Computed values

Task: estimate the GGA-PBEsol result for the (100) surface of Pd2Au3 (C2/m) (4.0 Å film) (remark: doubtful).
Answer: minimum distance between any two atoms 2.715 Å

Task: estimate the revPBE result for B₂PSb (P3m1).
Answer: calculated Eg (direct) 1.174 eV

Task: estimate the GGA-PBE result for ScBN₂(001) (C2/m) (film 14.6 angstroms in thickness).
Answer: average nearest-neighbour interatomic distance 1.657 Å, film thickness measured between the outermost atomic centers 12.79 Å and minimum distance between any two atoms 1.422 Å

Q: What does r2SCAN+rVV10 give for a neutral Te vacancy (next to 6 Sb) in GeSb2Se2Te2 (R3m) (28-atom cell)?
A: The calculated energy separation between the highest filled and lowest empty states is 0.000 eV.

Q: What does optB88-vdW give for the zinc cadmium oxide Zn₃CdO₄ (Pm3̄m) (remark: doubtful)?
A: The density of states N(E) averaged over approximately EF ± 0.4 eV is 0.026 states/eV per atom.

Q: What does GGA-PBEsol give for a sheet of Ge3H (with F for the outermost H)?
A: The average nearest-neighbour interatomic distance is 2.104 Å, the separation of the outermost nuclei along the surface normal is 10.75 Å and the distance from a substituted site to the nearest host atom in the film is 1.759 Å.

Q: What does GGA-PBE give for V_Be⁰ in Be₂KBO₃F₂ (R32) (36-atom supercell, referenced to the pure elements)?
A: The defect formation enthalpy ΔHf is 10.01 eV.

Q: What does AM05 give for Hg_Al (site 1 of 4) in aluminum hafnium zirconium carbide Al₄HfZrC₅ (Cm) (site fraction 1/12) (remark: doubtful: it includes the strain energy of another functional's geometry)?
A: The ΔE_sub is 5.15 eV.

Q: What does PET-MAD-S 1.6 (machine-learned potential) give for the indium gallium tin phosphide InGaSn₄P₂ (P6̄m2)?
A: The cell volume per atom is 24.1 Å³/atom.

Task: estimate the DFT-LDA result for a (110)-cut slab of gallium antimonide (thickness ≈ 9 Å, As substituted for the outermost Sb).
Answer: electron affinity 4.35 eV

Task: estimate the r²SCAN result for the (010) facet of Ru-Pt compound Ru₅Pt (Pmmn) (film 6.4 angstroms in thickness).
Answer: density of states N(E) averaged over approximately EF ± 0.2 eV 1.149 states/eV per atom

Task: estimate the r2SCAN+rVV10 result for SnSb₂Te₄ (R3̄m).
Answer: formation enthalpy -0.18 eV/atom
When it is measured, the formation enthalpy is -143.6 kJ/mol (powder, 298 K, EMF of concentration cells).

Task: estimate the r²SCAN result for a (110) film of SnPbS2 (about 12 Å thick ({100} on the underlying cubic axes)).
Answer: ionisation energy 4.24 eV

Q: What does PBE0@PBE give for Nᵢ⁰ in β-silicon nitride (28-atom supercell) (remark: doubtful)?
A: The calculated largest energy gap near the Fermi level is 2.977 eV.
Experiment gives undoped Si3N4 (amorphous) a band gap of 5.0 eV (stoichiometric).

Q: What does GGA-PBE give for Cr_Fe in lithium iron phosphide LiFeP (P4/nmm) (dopant: Cr, 25%)?
A: The density of states N(E) averaged over approximately EF ± 0.4 eV is 0.656 states/eV per atom, the spin polarisation in the vicinity of the Fermi level is -27.38 %, the net μ_spin per cell is 1.891 μ_B and the maximum local spin moment is 0.574 μ_B.

Task: estimate the GGA-PBEsol result for a 2D sheet of CrVBr₃Cl₃.
Answer: average nearest-neighbour interatomic distance 2.386 Å, separation of the outermost nuclei along the surface normal 3.000 Å, a-axis length 6.133 Å, b-axis lattice constant 6.173 Å, mean nearest-neighbour (NN) distance of chlorine for a coordination number of 2 2.337 Å and mean nearest-neighbour (NN) distance of bromine for a coordination number of 2 2.496 Å